Computed values

Compound, Space group, Case, Theory, Remark, Result, measured
Pt2Ta2SSe7, P3m1, -, HSE06+D3(BJ), -, calculated energy gap 0.0 eV, -
lithium lanthanum ruthenium oxide (LiLa2RuO6), P21/c, "ε_biax = +2.4% in the (001) plane, all other strains zero", DFT (PBEsol), doubtful: the gap is so narrow that the bands may be inverted, average electron effective mass 1.48 m₀, -
indium(II) telluride-II, -, "+2% strain along [110], no Poisson relaxation", HSE03, -, calculated energy gap 0.0 eV, "unstrained InTe (tetragonal TlSe-type, I4/mcm): band gap 0.4 eV (77 K, scanning tunnelling spectroscopy)"
PbGe3Te4, R3m, -, BEEF-vdW, -, onset energy of strong light absorption (abs. coeff. 10/μm) 1.150 eV; optical reflectance for 589 nm light 55.68 %; index of refraction at 589 nm 5.333; k at 589 nm 2.833; index of refraction at 193 nm 0.790; k at 193 nm 1.353, -
cesium sodium iridium chloride (Cs2NaIrCl6), Fm-3m, -, DFT (PBEsol), -, cell volume per atom 27 A^3/atom, -
GaAlNSb, Pmc21, -, PET-OMat-S (machine-learned potential), -, ΔH_f -0.2 eV per atom, -
intermetallic Ti3Fe4Ga, P4/mmm, +4.5% isotropic strain within the (001) plane, PET-OMat-S (machine-learned potential), -, cell volume per atom 13 A^3/atom, -
niobium germanide (Nb2Ge), I4/mmm, -, TPSS, doubtful: it includes the strain energy of another functional's geometry, ΔH_f -0.3 eV per atom, -
NaInPH, P63mc, -, HSE06 hybrid DFT, doubtful: two programs disagree under PBEsol, unit-cell parameter c 11.16 angstrom, -
intermetallic BaMgIn3, I-4m2, "+1.5% strain along [100], no Poisson relaxation", r2SCAN meta-GGA, -, DOS near E_F (about ±0.2 eV) 0.318 states/eV per atom, -
Zr4MoN4, I4/m, -0.75% biaxial strain in the (001) plane, r2SCAN meta-GGA, -, lattice strain Δd/d_0 of the (001) planes 0.273 %, -
intermetallic Ta5CuAl4, P4/mmm, -, r2SCAN meta-GGA, -, cell volume per atom 16 A^3/atom, -
seleninyl difluoride, Pca21, -, SevenNet-0+D3(BJ) (machine-learned potential), -, cell volume per atom 15 A^3/atom, volume 16.44 Å³/atom (diffraction)
tungsten molybdenum chromium nitride (W2MoCrN4), P-62m, -, PET-OMat-S (machine-learned potential), -, incompressibility 353 GPa, -
ordered Sn1.5Ge1.5Cl8, P1, +1.5% axial strain in the [100] direction, DFT-LDA, -, calculated energy gap 1.5 eV, -
Sr2Ni2SnSi3, Cm, "+1.5% uniaxial strain along [100], other dimensions held", MACE-MPA-0 (machine-learned potential), -, "strain energy E_s 1.610 meV per atom; uniaxial stress (+ tensile, − compressive) 1.676 GPa", -